First-principles data

Calculations on rhombohedral Ge4 Pd3 [R-3m, no. 166] with DFT (LDA) (remark: doubtful: it includes the strain energy of another functional's geometry) yield a formation energy of -0.28 eV per atom.

Calculations on triclinic Au1 S2 Sb2 [P-1, no. 2] with rVV10 yield a lattice constant a of 3.934 Å, a lattice constant b of 7.384 Å and a lattice constant c of 9.180 Å.

With r2SCAN+rVV10, we obtain for Ru2CoPtAl4 [Cmmm] a density of states within about 0.4 eV of the Fermi level of 0.379 states/eV per atom, a spin polarisation near the Fermi level of -2.46 % and a largest spin moment on one atom of 0.869 μB.

Calculations on a free-standing 2D crystal of rhombohedral PtS2 (platinum(IV) sulfide) [R-3m, no. 166] (1 monolayer) with DFT (LDA) yield an ionization potential of 6.53 eV.

With DFT-r2SCAN, we obtain for monoclinic Au1 Mg8 Rh2 [C2/m, no. 12] a formation energy of -0.37 eV per atom.

With optB88-vdW, we obtain for V substituting for Ti in ilmenite NiTiO3 [R-3] (1 in 8) (remark: not the ground state) a calculated widest gap near the Fermi level of 0.538 eV and a calculated gap between filled and empty levels of 0.000 eV.

Calculations on P_{N} (next to 2 Ga and 2 In) in monoclinic Al1 Ga2 In3 N6 [P2, no. 3] (site fraction 1/12) with DFT-HSE06 yield a calculated widest gap near the Fermi level of 1.292 eV and a calculated gap between filled and empty levels of 1.292 eV.

Calculations on monoclinic S1 Sn3 Te7 Zr1 [Pm, no. 6] with MACE-MPA-0 (machine-learned potential) (remark: doubtful: it includes the strain energy of another functional's geometry) yield a formation energy of -0.34 eV per atom.

Calculations on cubic Al1 Mg1 Pd1 Pt1 [F-43m, no. 216] with DFT-PBEsol (remark: without LO-TO splitting) yield a highest zone-center phonon frequency of 317 cm⁻¹.

With DFT-PBEsol, we obtain for a (110)-oriented surface of tetragonal Ca1 La2 Mg1 [P4/mmm, no. 123] (slab thickness = 14.1 Å) a work function of 2.93 eV.

Calculations on a (100)-oriented surface of monoclinic As1 Ba2 Ga1 Sn1 [P2_1/m, no. 11] (slab thickness = 15.0 Å) with DFT-HSE06 yield an electron affinity of 2.78 eV.

With HSEsol, we obtain for the (010) surface of PtSbSe [Pmn21] (15.5 Å film) (remark: doubtful: it includes the strain energy of another functional's geometry) a surface energy of 1.37 J/m².

Calculations on Ni3Sn [Pmmn] with MACE-MPA-0 (machine-learned potential) yield a volume of 12.9 Å³ per atom. Measurements on Ni3Sn (Fm-3m) find a volume of 13.37 Å³/atom (diffraction).

With PET-OMat-S (machine-learned potential), we obtain for neutral Ge_{Ir} in tetragonal Ge2 Ir1 Mg1 Sr1 [I-4m2, no. 119] (vs. pure elements, 25 atoms/cell) a formation energy of 0.31 eV.

With DFT (LDA), we obtain for neutral V_{Ge} (site 1 of 2) in orthorhombic Ba2 Cu1 Ge3 [Fmmm, no. 69] (simulation box of 24 atoms) a density of states within about 0.4 eV of the Fermi level of 0.458 states/eV per atom.

Calculations on Sn substituting for In in Hf5NbIn2 [C2/m] (1 in 8) with DFT-PBEsol (remark: doubtful: it relaxed to a cell whose proportions differ from the given one's by over 8%) yield a density of states within about 0.4 eV of the Fermi level of 0.904 states/eV per atom.

Calculations on tetragonal Al5 Cu1 Ir4 [P4/mmm, no. 123] with DFT-r2SCAN yield a formation energy of -0.88 eV per atom.

Calculations on O_{C} (site 1 of 2) in monoclinic C3 Nb2 Ta1 [C2/m, no. 12] (site fraction 1/18) with DFT-PBEsol (remark: doubtful) yield a substitution energy of -2.69 eV.

With PET-OMat-S (machine-learned potential), we obtain for trigonal Cs1 Mo1 O6 Te1 [P312, no. 149] an elastic constant C44 of 11.90 GPa, a Poisson's ratio (Hill average) of 0.352, a longitudinal speed of sound in a polycrystal of 3.889 km/s, a transverse speed of sound in a polycrystal of 1.857 km/s and an elastic Debye temperature of 233.7 K.

Calculations on neutral P_{Ga} (site 1 of 2) in monoclinic Al3 Ga2 In3 P8 [Pm, no. 6] (vs. pure elements, 32 atoms/cell) with DFT-r2SCAN yield a formation energy of 2.78 eV.

With DFT-PBEsol, we obtain for a (110)-oriented surface of tetragonal Co4 Ni1 Pd2 Pt3 [P4/mmm, no. 123] (slab thickness = 3.8 Å) a density of states within about 0.2 eV of the Fermi level of 1.512 states/eV per atom, a spin polarisation near the Fermi level of -69.60 % and a largest spin moment on one atom of 2.067 μB.

With DFT (LDA), we obtain for Zn_{In} (site 2 of 2) in rhombohedral Bi3 In1 O6 [R-3, no. 148] (site fraction 1/4) a net spin moment of the cell of 0.981 μB and a largest spin moment on one atom of 0.073 μB.

Calculations on orthorhombic Au8 Nb3 Ta1 [Immm, no. 71] with DFT-PBEsol yield a longitudinal speed of sound in a polycrystal of 4.318 km/s, a transverse speed of sound in a polycrystal of 2.135 km/s and an elastic Debye temperature of 278.5 K.

With DFT (LDA), we obtain for Ti4NbVSi4 [P4/m] (remark: doubtful: it includes the strain energy of another functional's geometry) a formation energy of -0.80 eV per atom.